{"formula": "Cr6AlSi2B6", "sg": "#65", "xc": "DFT (PBEsol)", "cell volume per atom [A^3/atom]": 8.9}
{"formula": "BaSb2", "sg": "I4/mmm", "xc": "r2SCAN meta-GGA", "cell volume per atom [A^3/atom]": 38.0, "expt.": "BaSb2 (P21/m): volume 34.73 Å³/atom (293 K, diffraction)"}
{"formula": "MgGaTeI2", "sg": "#160", "xc": "r²SCAN+rVV10", "cell volume per atom [A^3/atom]": 32.7}
{"formula": "LiIn2", "sg": "#71", "xc": "r2SCAN meta-GGA", "cell volume per atom [A^3/atom]": 22.3}
{"formula": "BaSnGeSbAs", "sg": "#77", "xc": "HSE06 hybrid DFT", "cell volume per atom [A^3/atom]": 31.8}
{"formula": "TiMoN2", "sg": "#59", "xc": "DFT (PBEsol)", "cell volume per atom [A^3/atom]": 9.5}
{"formula": "AlBS3", "sg": "Cmc21", "xc": "r2SCAN meta-GGA", "cell volume per atom [A^3/atom]": 20.4}
{"formula": "TlGaTe2", "sg": "#140", "xc": "r2SCAN meta-GGA", "cell volume per atom [A^3/atom]": 31.8, "expt.": "volume 30.48 Å³/atom (diffraction)"}
{"formula": "Li5Ti8O16", "sg": "R-3m", "xc": "r2SCAN meta-GGA", "cell volume per atom [A^3/atom]": 10.1}
{"formula": "KNa8V3O3S9", "sg": "#36", "xc": "HSE06 hybrid DFT", "cell volume per atom [A^3/atom]": 22.1}
{"formula": "SrC6H", "sg": "#187", "xc": "r2SCAN meta-GGA", "cell volume per atom [A^3/atom]": 10.7}
{"formula": "Rb2Hf3O6(O2)", "sg": "#2", "xc": "HSE06 hybrid DFT", "cell volume per atom [A^3/atom]": 16.5}
{"formula": "Os4Te3Se5", "sg": "#6", "xc": "r²SCAN+rVV10", "cell volume per atom [A^3/atom]": 20.1}
{"formula": "LiFe2Rh2IrO8", "sg": "#96", "xc": "r²SCAN+U", "cell volume per atom [A^3/atom]": 10.7}
{"formula": "LiZnSn", "sg": "F-43m", "xc": "r²SCAN+rVV10", "cell volume per atom [A^3/atom]": 19.9}
{"formula": "MgAl2SiP4", "sg": "#111", "xc": "r2SCAN meta-GGA", "cell volume per atom [A^3/atom]": 20.6}
{"formula": "KBa2CrNbReO9", "sg": "P3m1", "xc": "r2SCAN meta-GGA", "cell volume per atom [A^3/atom]": 12.7}
{"formula": "half-Heusler TiNiSn", "sg": "F-43m", "xc": "r2SCAN meta-GGA", "cell volume per atom [A^3/atom]": 17.2, "expt.": "volume 17.47 Å³/atom (diffraction)"}
{"formula": "CsRbSnBrCl5", "sg": "#44", "xc": "r2SCAN meta-GGA", "cell volume per atom [A^3/atom]": 31.6}
{"formula": "Ba2SrAu2Al2O5", "sg": "I212121", "xc": "r2SCAN meta-GGA", "cell volume per atom [A^3/atom]": 19.1}
{"formula": "KNa2AgAu2Se3", "sg": "#12", "xc": "r²SCANh", "cell volume per atom [A^3/atom]": 28.5}
{"formula": "In2GaN3", "sg": "#36", "xc": "r²SCAN+rVV10", "cell volume per atom [A^3/atom]": 13.9}
{"formula": "ScZrNb4Cu3", "sg": "Fmmm", "xc": "r2SCAN meta-GGA", "cell volume per atom [A^3/atom]": 17.0}
{"formula": "NiIr2O6", "sg": "#136", "xc": "DFT-LDA", "cell volume per atom [A^3/atom]": 9.8}